Task: estimate the PBEsol result for cubic Ca2 O6 Ti1 Zr1 (Fm3̄m, no. 225) (remark: doubtful).
Answer: hole mass (harmonic mean over directions) 1.209 m_e

Q: What does PBEsol give for Zn4SnGeSi2N8 (P1)?
A: The hole mass (harmonic mean over directions) is 0.639 m_e and the energy of mixing from Zn2GeSiN4 and Zn2SnSiN4 in the Pc structure is 0.738 meV/atom.

Task: estimate the PBE result for ZrSn2GeSi2N8 (Pm) (remark: doubtful).
Answer: hole mass (harmonic mean over directions) 7.672 m_e

Q: What does PBE+D3(BJ) give for a sheet of Sb2Se3 (Pnma) (1 layer) (remark: doubtful)?
A: The hole mass (harmonic mean over directions) is 0.567 m_e.

Q: What does r2SCAN give for cubic Pd4 Sn4 Ti1 Zr3 (P4̄3m, no. 215)?
A: The hole mass (harmonic mean over directions) is 0.616 m_e and the energy of mixing from TiPdSn and ZrPdSn in the F-43m structure is 9.439 meV/atom.

Q: What does TASK give for triclinic Cd1 Mg7 S6 Se4 Zn2 (P1, no. 1)?
A: The hole mass (harmonic mean over directions) is 0.869 m_e.

Q: What does WC give for tetragonal O5 P1 Ta1 (P4/nmm, no. 129) (remark: doubtful)?
A: The hole mass (harmonic mean over directions) is 1.826 m_e.

Q: What does PBE give for monoclinic Ge2 O6 Ti1 (C2, no. 5) (remark: doubtful)?
A: The hole mass (harmonic mean over directions) is 4.610 m_e.

Q: What does r2SCAN give for monoclinic Al1 Ga1 In1 Sb3 (Pm, no. 6)?
A: The hole mass (harmonic mean over directions) is 0.095 m_e.

Task: estimate the PBE result for an ultrathin sheet of Pb1 Se1.
Answer: hole mass (harmonic mean over directions) 0.131 m_e

Task: estimate the r2SCAN result for Ba3CaTi4O12 (Im-3m) (remark: doubtful).
Answer: hole mass (harmonic mean over directions) 1.190 m_e

Q: What does LDA give for rhombohedral Bi2 Te3 (R3̄m, no. 166) (remark: doubtful: the gap is so narrow that the bands may be inverted)?
A: The hole mass (harmonic mean over directions) is 0.059 m_e.
Measurements on it find a hole mass of 0.21 m_e (300 K).

Task: estimate the PBE+D3(BJ) result for an ultrathin sheet of rhombohedral S1 Se5 Sn3 (R3, no. 146) (2-layer slab).
Answer: hole mass (harmonic mean over directions) 0.367 m_e

Q: What does PBE give for BaNbSbO6 (P312)?
A: The hole mass (harmonic mean over directions) is 2.023 m_e, the shear modulus (Hill average) is 34.33 GPa, the Young's modulus (Hill average) is 90.50 GPa, the highest zone-centre vibration of the computed cell is 681.1 cm⁻¹, the Poisson's ratio (Hill average) is 0.318 and the longitudinal speed of sound in a polycrystal is 5.025 km/s.

Task: estimate the mBJ result for tetragonal O8 Pb1 Si1 Zr2 (I4̄m2, no. 119) (remark: doubtful).
Answer: hole mass (harmonic mean over directions) 1.691 m_e

Task: estimate the LDA result for NaLi3TiSe4 (P-43m).
Answer: hole mass (harmonic mean over directions) 1.379 m_e

Q: What does PBE+D3(BJ) give for Bi4Se3SCl4 (Pm)?
A: The hole mass (harmonic mean over directions) is 2.722 m_e.

Task: estimate the LDA result for triclinic C7 Si5 (P1, no. 1).
Answer: hole mass (harmonic mean over directions) 0.362 m_e and energy of mixing from Si and C in the P43212 structure 136 meV/atom

Task: estimate the r2SCAN result for half-Heusler TiCoSb (F4̄3m, no. 216).
Answer: hole mass (harmonic mean over directions) 0.706 m_e
Measurements on it find a hole mass of 1.9 m_e (half-Heusler C1b, single crystal, heavy holes, ARPES).

Task: estimate the r2SCAN result for monoclinic Cd1 Mn1 O7 V2 (C2, no. 5) (remark: doubtful).
Answer: hole mass (harmonic mean over directions) 1.923 m_e

Task: estimate the PBE result for monoclinic Bi1 Li2 Nb1 O6 (C2/m, no. 12) (remark: doubtful).
Answer: hole mass (harmonic mean over directions) 2.328 m_e

Q: What does LDA give for triclinic Ge2 Mg1 N8 Si2 Zn3 (P1, no. 1) (remark: doubtful)?
A: The hole mass (harmonic mean over directions) is 0.845 m_e.

Task: estimate the PBEsol result for Cd4ZnS3Se2 (Cm).
Answer: hole mass (harmonic mean over directions) 0.249 m_e

Q: What does PBEsol give for monoclinic Cd2 Mg1 S3 Te1 Zn1 (Pm, no. 6)?
A: The hole mass (harmonic mean over directions) is 0.314 m_e, the shear modulus (Hill average) is 18.14 GPa, the Young's modulus (Hill average) is 49.13 GPa, the highest zone-centre vibration of the computed cell is 331.3 cm⁻¹, the energy of mixing from Cd2Zn2S3Te and Cd2Mg2S3Te in the Pm structure is -22.14 meV/atom and the Poisson's ratio (Hill average) is 0.354.

Q: What does PBE+D3(BJ) give for an ultrathin sheet of monoclinic Ag1 Br4 Sb1 (P2/m, no. 10) (layer number N = 1) (remark: doubtful)?
A: The hole mass (harmonic mean over directions) is 1.111 m_e.

Task: estimate the rVV10 result for an ultrathin sheet of monoclinic Cl1 F4 Ge4 N1 (Cm, no. 8) (layer number N = 1) (remark: doubtful).
Answer: hole mass (harmonic mean over directions) 2.073 m_e

Task: estimate the WC result for tetragonal Lu1 Nb1 O8 Si2 (I4̄m2, no. 119).
Answer: hole mass (harmonic mean over directions) 2.810 m_e

Task: estimate the PBE result for orthorhombic ordered Hf₀.₅Zr₀.₅S₂ (Imma, no. 74) (remark: doubtful).
Answer: hole mass (harmonic mean over directions) 0.487 m_e

Q: What does PBEsol give for trigonal K3 Na1 O6 Te2 (P3̄, no. 147)?
A: The hole mass (harmonic mean over directions) is 1.942 m_e, the shear modulus (Hill average) is 16.85 GPa, the Young's modulus (Hill average) is 41.97 GPa, the elastic constant C11 is 58.16 GPa, the elastic constant C12 is 25.34 GPa and the elastic constant C13 is 6.30 GPa.

Task: estimate the r2SCAN+rVV10 result for monoclinic Ga1 In5 Se4 Te2 (Cm, no. 8).
Answer: hole mass (harmonic mean over directions) 0.152 m_e

Q: What does PBE+D3(BJ) give for tellurite (TeO₂) (remark: doubtful)?
A: The hole mass (harmonic mean over directions) is 0.919 m_e.

Q: What does PBE give for monoclinic Ga2 In1 N3 (Cm, no. 8)?
A: The hole mass (harmonic mean over directions) is 0.261 m_e.